| Formula | Space group | System | experiment | Method | Remark | Magnetic moment per atom [μB/atom] |
|---|---|---|---|---|---|---|
| tetragonal FePt$_{2}$Ni intermetallic | P4/mmm | +0.75% isotropic strain within the (001) plane | - | HSE06 | - | 1.4 |
| tetragonal Sc$_{5}$CoGa$_{4}$ intermetallic | P4/mmm | -3% biaxial strain in (001), no Poisson relaxation | - | LDA | - | 0.0 |
| tetragonal Fe$_{3}$Co$_{4}$Ga intermetallic | P4/mmm | - | - | mBEEF | - | 1.9 |
| Ce2Ir3PdSi4 | P-4m2 | - | - | LDA+U+SOC | - | 0.0 |
| orthorhombic manganese iron silicide Mn$_{4}$Fe$_{5}$Si$_{3}$ | Imm2 | - | - | HISS | - | 2.5 |
| cubic FeGa intermetallic | Pm-3m | - | - | GAM | - | 1.1 |
| C6H18Cr2N12 | R-3 | - | - | optB86b-vdW | - | 0.2 |
| rhombohedral Co$_{2}$Fe$_{3}$Ni$_{2}$ intermetallic | R3m | lattice fixed to that of Co$_{2}$Pd$_{3}$Ni$_{2}$ | - | r2SCAN | - | 2.0 |
| monoclinic silver plutonium chloride Ag$_{2}$PuCl$_{6}$ | C2/m | - | - | PBEsol+U+D4 | - | 0.4 |
| trigonal LaIrSbO$_{6}$ | P312 | -4.5% isotropic strain within the (0001) plane | - | vdW-DF2 | - | 0.1 |
| rhombohedral Sr$_{2}$La$_{2}$NiW$_{2}$O$_{12}$ | R-3m | - | Sr2La2NiW2O12 (R-3): saturation moment per atom 0.1016 μB (powder, 2 K, SQUID saturation magnetization) | BLYP | - | 0.1 |
| hexagonal RuCo$_{5}$Cu$_{2}$ intermetallic | P-6m2 | [11-20]–[0001] shear strain: +2.25% | - | PBEsol | - | 1.0 |
| trigonal NbReS$_{3}$Se | P3m1 | - | - | r2SCAN+rVV10 | - | 0.2 |
| VRhAu | I4mm | on the lattice of NbRhAu | - | N12 | - | 0.0 |
| tetragonal FeCo$_{5}$Mg$_{2}$ intermetallic | I4/mmm | - | - | PBEsol | - | 1.2 |
| monoclinic lithium yttrium ruthenium oxide LiY$_{2}$RuO$_{6}$ | C2/m | pressure: 10 GPa | - | WC | - | 0.3 |
| orthorhombic MoFeGa intermetallic | Imm2 | spiral magnetic structure, 120° turn angle | - | r2SCAN | doubtful: it relaxed to a cell whose proportions differ from the given one's by over 8% | 0.0 |
| orthorhombic vanadium(II) selenide | Cmcm | uniaxial strain ∥ [010]: +1.5% | - | HSE06 | - | 0.0 |
| orthorhombic strontium copper manganese fluoride SrCuMn$_{2}$F$_{8}$ | Cmmm | lattice fixed to that of SrCuFe$_{2}$F$_{8}$ | - | HSE06 | doubtful | 0.8 |
| tetragonal beryllium manganese telluride BeMn$_{3}$Te$_{4}$ | P-4m2 | - | - | r2SCAN | not the ground state | 1.9 |
| tetragonal iron cobalt silicide Fe$_{6}$CoSi | P4/mmm | +1% isotropic strain within the (110) plane | - | PBEsol | - | 1.8 |
| orthorhombic cobalt nickel indium antimonide CoNiInSb | Pmma | +1.5% isotropic strain within the (100) plane | - | r2SCAN | - | 0.3 |
| orthorhombic MnGaNO | Pca2$_{1}$ | lattice fixed to that of ZnGaNO | - | r2SCAN | - | 1.2 |
| Hf2Mn3Co | R-3m | - | - | r2SCAN | - | 1.1 |